r2SCAN run on InAl3P3Sb [P3m1] (remark: without LO-TO splitting) finished: maximum zone-center phonon frequency (no LO-TO splitting) = 451 cm^-1
Tersoff (force field) run on wurtzite SiGe [P63mc], (0001)-plane biaxial strain: -1.2% finished: mean atomic volume = 20.9 Å3/atom
HSE06 run on Mn2FeSi3 [Cmmm] finished: magnetic moment per atom = 1.08 μ_B/atom
PBEsol run on ScAlTa2O8 [P2/m] finished: hole eff. mass (directional harmonic avg.) = 1.858 mₑ, Hill shear modulus = 107.6 GPa, E_VRH = 276.6 GPa, isotropic Poisson ratio (VRH) = 0.285, longitudinal wave velocity of the polycrystalline aggregate = 7.143 km/s
HSEsol run on HfH2S2 [C2/m] finished: calculated band gap = 1.98 eV
GW (G0W0 from HSE06) run on HfZr2Se6 [P-31m] finished: calculated band gap = 1.19 eV
PBEsol+SOC run on MgYCu4 [F-43m], on the lattice of MgYCo4 finished: electronic DOS in a window of about ±0.2 eV centered on the Fermi energy = 0.455 states/eV per atom
DD-RSH-CAM+SOC run on Ba2Cu2Cd2S5 [C2/m], uniaxially strained by -2% along [001] finished: calculated band gap = 2.69 eV [expt.: unstrained Ba2Cu2Cd2S5 (C2/m): band gap 2.21 eV (UV-vis diffuse reflectance)]
PBEsol run on LaAuZn2Sn [I4mm] (remark: without LO-TO splitting) finished: maximum zone-center phonon frequency (no LO-TO splitting) = 186 cm^-1
optB88-vdW run on SrMgZnGa2 [I-4m2] finished: calculated band gap = 0.00 eV
PBEsol run on Y2SeS2 [C2/c] finished: static k value = 16.5
PBEsol run on PdNi2Sn4 [R-3m], under 8 GPa pressure finished: calculated band gap = 0.00 eV